formula & space group & system & method & remark & result & expt. \\
\hline
tetragonal NaNdO2 & I4_1/amd, no. 141 & - & DFT (PBE) & not the ground state; doubtful: the run may have ended in a false, metastable or unconverged electronic or spin state & maximum spin magnetic moment on a single atom 2.876 Bohr magnetons & - \\
tetragonal NaTmO2 & I4_1/amd, no. 141 & +3% biaxial strain in the (001) plane & DFT-LDA & - & maximum spin magnetic moment on a single atom 1.758 Bohr magnetons & - \\
rhombohedral manganese titanate (MnTiO3) & R3c, no. 161 & - & DFT-LDA & - & maximum spin magnetic moment on a single atom 4.561 Bohr magnetons & ordered moment 3.9 μB (for Mn, 2 K, neutron diffraction) \\
Cu2CoSnSe4 & C2 & +3% biaxial strain in the (001) plane, other dimensions held & DFT (PBE) & - & maximum spin magnetic moment on a single atom 2.107 Bohr magnetons; strain energy 16.13 meV atom⁻¹; mean in-plane normal stress in the tension-positive convention 3.552 GPa & - \\
ilmenite-type manganese metastannate & - & - & DFT-LDA & - & maximum spin magnetic moment on a single atom 4.704 Bohr magnetons & - \\
tetragonal V4CoAs & P4/mcc, no. 124 & - & DFT (PBE) & - & maximum spin magnetic moment on a single atom 0.000 Bohr magnetons & - \\
TlFeNbO4 & P4322 & - & r2SCAN meta-GGA & - & maximum spin magnetic moment on a single atom 3.670 Bohr magnetons & - \\
rhombohedral Mn3CuV4O12 & R-3, no. 148 & - & r2SCAN meta-GGA & - & maximum spin magnetic moment on a single atom 4.000 Bohr magnetons & - \\
rhodochrosite (MnCO3) & R-3c & - & r2SCAN meta-GGA & not the ground state & maximum spin magnetic moment on a single atom 4.584 Bohr magnetons & ordered moment 5 μB (calcite, for Mn) \\
rhombohedral silver chromium disulfide (AgCrS2) & R3m, no. 160 & -2% uniaxial strain along [0001] & PBE+U & - & maximum spin magnetic moment on a single atom 3.135 Bohr magnetons & unstrained AgCrS2 (R3m): ordered moment 2.66 μB (for Cr, 1.5 K, neutron powder diffraction) \\
cubic Lu4FeIn6Ga6 & Im-3m, no. 229 & - & DFT (PBE) & - & maximum spin magnetic moment on a single atom 1.470 Bohr magnetons & - \\
CdMnTe2 & Cm & +1.5% biaxial strain in the (001) plane, other dimensions held & PBEsol0 & - & maximum spin magnetic moment on a single atom 4.446 Bohr magnetons & - \\
MnZnS2 & Cm & - & RPBE & - & maximum spin magnetic moment on a single atom 4.040 Bohr magnetons & - \\
MnGeSb2TeSe4 & Cm & - & r2SCAN meta-GGA & - & maximum spin magnetic moment on a single atom 4.424 Bohr magnetons & - \\
tetragonal LuV4Al8 & I4/mmm, no. 139 & - & DFT (PBE) & - & maximum spin magnetic moment on a single atom 0.000 Bohr magnetons & - \\
triclinic Mn2FeVO6 & P-1, no. 2 & - & r2SCAN meta-GGA & - & maximum spin magnetic moment on a single atom 4.450 Bohr magnetons & - \\
rhombohedral CdMnSSe & R3m, no. 160 & - & AM05 & not the ground state & maximum spin magnetic moment on a single atom 4.391 Bohr magnetons & - \\
orthorhombic Ca3Fe3Sb4 & Fdd2, no. 43 & - & DFT (PBE) & - & maximum spin magnetic moment on a single atom 2.520 Bohr magnetons & - \\
hexagonal Mg10PdNi3 & P6_3/mmc, no. 194 & - & DFT (PBE) & - & maximum spin magnetic moment on a single atom 0.000 Bohr magnetons & - \\
MnBiSbTe4 & - & 2D form & DFT (PBE) & - & maximum spin magnetic moment on a single atom 4.194 Bohr magnetons & - \\
hexagonal Sr4Mn3F14 & P-62m, no. 189 & - & PBE+U & - & maximum spin magnetic moment on a single atom 4.670 Bohr magnetons & - \\
cubic Sr3Ni4Ga4 & I-43m, no. 217 & - & DFT (PBE) & - & maximum spin magnetic moment on a single atom 0.000 Bohr magnetons & - \\
cubic Rb4MoS4 & P-43m, no. 215 & - & DFT (PBEsol) & - & maximum spin magnetic moment on a single atom 1.016 Bohr magnetons & - \\
K4Ni2O5 & P21/c & - & PBE+U & - & maximum spin magnetic moment on a single atom 1.970 Bohr magnetons & - \\
monoclinic MnHg2Te3 & Cm, no. 8 & - & r2SCAN meta-GGA & - & maximum spin magnetic moment on a single atom 4.245 Bohr magnetons & - \\
trigonal Co2NiCu2 & P3m1, no. 156 & +1.5% uniaxial strain along [0001] & DFT (PBEsol) & - & maximum spin magnetic moment on a single atom 1.628 Bohr magnetons; uniaxial stress σ (positive in tension) 4.461 GPa & - \\
rhombohedral Fe2Co4InAl & R-3m, no. 166 & +3.6% biaxial strain in the (0001) plane, other dimensions held & DFT (PBEsol) & - & maximum spin magnetic moment on a single atom 2.793 Bohr magnetons; strain energy 40.49 meV atom⁻¹; mean in-plane normal stress in the tension-positive convention 14.02 GPa & - \\
Pd4FePt3 & I4/mmm & on the lattice of Ni4FePt3 & DFT (PBEsol) & - & maximum spin magnetic moment on a single atom 3.132 Bohr magnetons & - \\
cubic Li4CoF7 & F-43m, no. 216 & - & DFT (PBE) & - & maximum spin magnetic moment on a single atom 3.123 Bohr magnetons & - \\
triclinic Ca4GdAu2 & P-1, no. 2 & - & PBE+U & - & maximum spin magnetic moment on a single atom 7.120 Bohr magnetons & - \\
CsMoF3 & Pm-3m & - & DFT (PBEsol) & doubtful & maximum spin magnetic moment on a single atom 2.332 Bohr magnetons & - \\
monoclinic CaSb2Co2O7 & C2, no. 5 & - & r2SCAN meta-GGA & - & maximum spin magnetic moment on a single atom 2.850 Bohr magnetons & - \\